{"formula": "In2Al", "sg": "C2/m", "case": "on the lattice of In2Sn", "xc": "DFT (PBEsol)", "remark": "without LO-TO splitting", "highest-frequency Γ mode without LO–TO splitting [cm^-1]": 125}
{"formula": "Ba2LaBiO6", "sg": "No. 12", "case": "uniaxial strain ∥ [010]: -4.5%", "xc": "PET-OMAD-S+D3(BJ) (machine-learned potential)", "remark": "without LO-TO splitting", "highest-frequency Γ mode without LO–TO splitting [cm^-1]": 633}
{"formula": "K2Sn2PSb", "sg": "No. 156", "case": "with the lattice vectors of Rb2Sn2PSb", "xc": "r2SCAN meta-GGA", "remark": "without LO-TO splitting", "highest-frequency Γ mode without LO–TO splitting [cm^-1]": 264}
{"formula": "SO3", "sg": "P21/c", "case": "+2.25% biaxial strain in the (001) plane", "xc": "r2SCAN+D3(BJ)", "remark": "without LO-TO splitting", "highest-frequency Γ mode without LO–TO splitting [cm^-1]": 1525}
{"formula": "Zr2Ge", "sg": "I4/mcm", "xc": "r2SCAN meta-GGA", "remark": "without LO-TO splitting", "highest-frequency Γ mode without LO–TO splitting [cm^-1]": 258}
{"formula": "RuNiSn4", "sg": "No. 166", "xc": "DFT (PBEsol)", "remark": "without LO-TO splitting", "highest-frequency Γ mode without LO–TO splitting [cm^-1]": 183}
{"formula": "InGa2AlAs4", "sg": "No. 121", "xc": "HSE06 hybrid DFT", "remark": "without LO-TO splitting", "highest-frequency Γ mode without LO–TO splitting [cm^-1]": 368}
{"formula": "ordered Ge0.25Sn0.625Si0.125", "sg": "No. 35", "case": "-3% isotropic strain within the (001) plane", "xc": "SevenNet-0 (machine-learned potential)", "remark": "without LO-TO splitting", "highest-frequency Γ mode without LO–TO splitting [cm^-1]": 345}
{"formula": "Ag2ZnSiS4", "sg": "No. 31", "case": "+2% isotropic strain within the (001) plane", "xc": "DFT (PBEsol)", "remark": "without LO-TO splitting", "highest-frequency Γ mode without LO–TO splitting [cm^-1]": 508}
{"formula": "Ge4Sn2SeTe5", "sg": "No. 156", "xc": "MACE-MPA-0 (machine-learned potential)", "remark": "without LO-TO splitting", "highest-frequency Γ mode without LO–TO splitting [cm^-1]": 177}
{"formula": "Pd7In", "sg": "No. 139", "case": "uniaxial strain ∥ [100]: +2%", "xc": "HSE06 hybrid DFT", "remark": "without LO-TO splitting", "highest-frequency Γ mode without LO–TO splitting [cm^-1]": 209}
{"formula": "GaAl3As3Sb", "sg": "No. 156", "case": "+1.2% isotropic strain within the (0001) plane", "xc": "r2SCAN meta-GGA", "remark": "without LO-TO splitting", "highest-frequency Γ mode without LO–TO splitting [cm^-1]": 371}
{"formula": "ZrTiTa4Mo6", "sg": "No. 12", "xc": "PET-OMat-S (machine-learned potential)", "remark": "without LO-TO splitting", "highest-frequency Γ mode without LO–TO splitting [cm^-1]": 243}
{"formula": "Rb2K2CdP2", "sg": "R-3m", "xc": "DFT (PBEsol)", "remark": "without LO-TO splitting", "highest-frequency Γ mode without LO–TO splitting [cm^-1]": 341}
{"formula": "ZnAl4Sb4S", "sg": "No. 160", "case": "+2.25% shear, axes [0001] and [1-100]", "xc": "HSE06 hybrid DFT", "remark": "without LO-TO splitting", "highest-frequency Γ mode without LO–TO splitting [cm^-1]": 441}
{"formula": "CoMn2Ni", "sg": "No. 123", "xc": "DFT (PBEsol)", "remark": "not the ground state; without LO-TO splitting", "highest-frequency Γ mode without LO–TO splitting [cm^-1]": 291}
{"formula": "CoPt4Ni", "sg": "No. 123", "case": "uniaxial strain ∥ [100]: +0.75%", "xc": "MACE-MPA-0 (machine-learned potential)", "remark": "without LO-TO splitting", "highest-frequency Γ mode without LO–TO splitting [cm^-1]": 227}
{"formula": "Sr2Zn4InGaGe2", "sg": "Amm2", "case": "on the lattice of Sr2Zn4AlGaGe2", "xc": "DFT (PBEsol)", "remark": "without LO-TO splitting", "highest-frequency Γ mode without LO–TO splitting [cm^-1]": 250}
{"formula": "Ti2Pt2S3Se5", "sg": "No. 6", "xc": "r2SCAN+D3(BJ)", "remark": "without LO-TO splitting", "highest-frequency Γ mode without LO–TO splitting [cm^-1]": 342}
{"formula": "SnO2", "sg": "Pbca", "measured": "SnO2 (rutile, P42/mnm): highest zone-centre phonon 779.5 cm⁻¹ (powder, 80 K, Raman spectroscopy)", "xc": "DFT (PBEsol)", "remark": "without LO-TO splitting", "highest-frequency Γ mode without LO–TO splitting [cm^-1]": 734}
{"formula": "In2Au3As5", "sg": "R3m", "case": "on the lattice of In2Au3Sb5", "xc": "r2SCAN meta-GGA", "remark": "without LO-TO splitting", "highest-frequency Γ mode without LO–TO splitting [cm^-1]": 163}
{"formula": "Ti5Si", "sg": "No. 155", "xc": "DFT (PBEsol)", "remark": "without LO-TO splitting", "highest-frequency Γ mode without LO–TO splitting [cm^-1]": 392}
{"formula": "CuAlO2", "sg": "No. 122", "measured": "CuAlO2 (delafossite, R-3m): highest zone-centre phonon 767 cm⁻¹ (powder, Raman spectroscopy)", "xc": "HSE06 hybrid DFT", "remark": "without LO-TO splitting", "highest-frequency Γ mode without LO–TO splitting [cm^-1]": 800}
{"formula": "W6B3C", "sg": "No. 38", "xc": "DFT (PBEsol)", "remark": "without LO-TO splitting", "highest-frequency Γ mode without LO–TO splitting [cm^-1]": 586}
{"formula": "GeTe2", "sg": "No. 164", "case": "with the lattice vectors of PtTe2", "xc": "SevenNet-l3i5 (machine-learned potential)", "remark": "without LO-TO splitting", "highest-frequency Γ mode without LO–TO splitting [cm^-1]": 162}
{"formula": "Ta2Si", "sg": "No. 164", "case": "-3% isotropic strain within the (10-10) plane", "xc": "MACE-MPA-0 (machine-learned potential)", "remark": "without LO-TO splitting", "highest-frequency Γ mode without LO–TO splitting [cm^-1]": 406}
{"formula": "MgZn2S3", "sg": "No. 156", "case": "+1% isotropic strain within the (0001) plane", "xc": "DFT (PBEsol)", "remark": "without LO-TO splitting", "highest-frequency Γ mode without LO–TO splitting [cm^-1]": 374}
{"formula": "In3GaSe2S2", "sg": "No. 160", "case": "at p = 3 GPa", "xc": "r2SCAN+D3(BJ)", "remark": "without LO-TO splitting", "highest-frequency Γ mode without LO–TO splitting [cm^-1]": 308}
{"formula": "antimonselite (Sb2Se3)", "case": "-2% isotropic strain within the (100) plane", "measured": "Sb2Se3 (Pnma): highest zone-centre phonon 213 cm⁻¹ (at 300 K, by Raman spectroscopy, on a single crystal)", "xc": "HSE06+D3", "remark": "without LO-TO splitting", "highest-frequency Γ mode without LO–TO splitting [cm^-1]": 242}
{"formula": "Cu2PbGeCl6", "sg": "R-3", "xc": "DFT (PBEsol)", "remark": "without LO-TO splitting", "highest-frequency Γ mode without LO–TO splitting [cm^-1]": 274}
{"formula": "Cu2ZnSiSSe3", "sg": "No. 8", "xc": "r2SCAN meta-GGA", "remark": "without LO-TO splitting", "highest-frequency Γ mode without LO–TO splitting [cm^-1]": 454}
{"formula": "Ti2Ni", "sg": "No. 139", "case": "(001) in-plane biaxial strain of +2.4%, no out-of-plane cell relaxation", "xc": "DFT-LDA", "remark": "without LO-TO splitting", "highest-frequency Γ mode without LO–TO splitting [cm^-1]": 313}